Computed values

orthorhombic Rb$_3$OCl in Cmcm / DFT-r2SCAN / energy of formation: -1.52 eV/atom
Cd2GeO4 in I4/mmm / DFT-HSE06 / energy of formation: -1.17 eV/atom
tetragonal NaScSn in P4/nmm / DFT-r2SCAN / energy of formation: -0.39 eV/atom
monoclinic SnH$_2$·NH$_3$·H$_2$O in P2$_1$ / r2SCAN+rVV10 / energy of formation: -0.39 eV/atom
tetragonal ScNbAs$_2$ in I4$_1$/amd / DFT-r2SCAN / energy of formation: -0.97 eV/atom
orthorhombic Te$_2$I in Pmmm / optB86b-vdW / energy of formation: 0.04 eV/atom
SnF2 in Ama2 / DFT-r2SCAN / energy of formation: -2.37 eV/atom; vs observed: SnF2 (C2/c): formation enthalpy = -672.1 kJ/mol (at 298 K, by solution calorimetry)
orthorhombic AuHgGaP$_2$ in I2$_1$2$_1$2$_1$ / DFT-r2SCAN / energy of formation: -0.04 eV/atom
orthorhombic ScInOBr$_2$ in Cmcm / r2SCAN+rVV10 / energy of formation: -2.03 eV/atom
orthorhombic ZnPt(CN)$_4$ in Pccm / DFT-r2SCAN / energy of formation: 0.09 eV/atom
rhombohedral Rb$_4$RaSrAg$_2$ in R3m / r2SCAN+rVV10 / energy of formation: -0.07 eV/atom
cubic LiMgSb in F$\bar{4}$3m / DFT-r2SCAN / energy of formation: -0.45 eV/atom
trigonal Ca$_2$PbI$_6$ in P$\bar{3}$1m / r2SCAN+rVV10 / energy of formation: -1.44 eV/atom
trigonal BaSi$_2$ / r2SCAN+rVV10 / energy of formation: -0.46 eV/atom; vs observed: BaSi2 (Pnma): formation enthalpy = -140 kJ/mol (powder, Knudsen effusion vapour pressures)
monoclinic Li$_3$NiUO$_5$ in Cm / DFT-r2SCAN / energy of formation: -2.48 eV/atom
orthorhombic Ca$_3$Zn$_6$Ga$_5$ in Imm2 / DFT-r2SCAN / energy of formation: -0.37 eV/atom
NbO2(ClO2) in Cm / r2SCAN+rVV10 / energy of formation: -1.54 eV/atom
rhombohedral Sc$_2$GeO in R$\bar{3}$m / DFT-r2SCAN / energy of formation: -1.85 eV/atom
triclinic SnS in P1 / DFT-r2SCAN / energy of formation: -0.46 eV/atom; vs observed: SnS (Pnma): formation enthalpy = -100 kJ/mol
LiRhF4 in P2/c / DFT-r2SCAN / energy of formation: -2.25 eV/atom
trigonal LuAgTe$_2$ in P3m1 / r2SCAN+rVV10 / energy of formation: -0.96 eV/atom
monoclinic KMo$_2$S$_4$ in C2/m / DFT-r2SCAN / energy of formation: -1.06 eV/atom
tetragonal VSbO$_4$ in I4$_1$/a / DFT-r2SCAN / energy of formation: -1.97 eV/atom
triclinic GaN$_5$S$_5$Cl$_4$ in P1 / r2SCAN+D4 / energy of formation: -0.09 eV/atom
tetragonal VBe in P4/mmm / DFT-r2SCAN / energy of formation: 0.01 eV/atom
NaCl-type LiH / r2SCAN+D4 / energy of formation: -0.50 eV/atom; vs observed: formation enthalpy = -90.6 kJ/mol (298 K)
AsNTeO7 in P3 / r2SCAN+D4 / energy of formation: -0.79 eV/atom
orthorhombic CaPdHg$_2$In$_2$ in Pmma / DFT-r2SCAN / energy of formation: -0.42 eV/atom
monoclinic LiBe$_2$F$_5$ in C2 / r2SCAN+rVV10 / energy of formation: -3.37 eV/atom
hexagonal CuSeCN in P6$_3$mc / r2SCAN+rVV10 / energy of formation: 0.28 eV/atom
orthorhombic TlCuZrSe$_3$ in Cmcm / DFT-HSE06 / energy of formation: -1.03 eV/atom
LuTeCl in Cmcm / HSE06+D3 / energy of formation: -1.94 eV/atom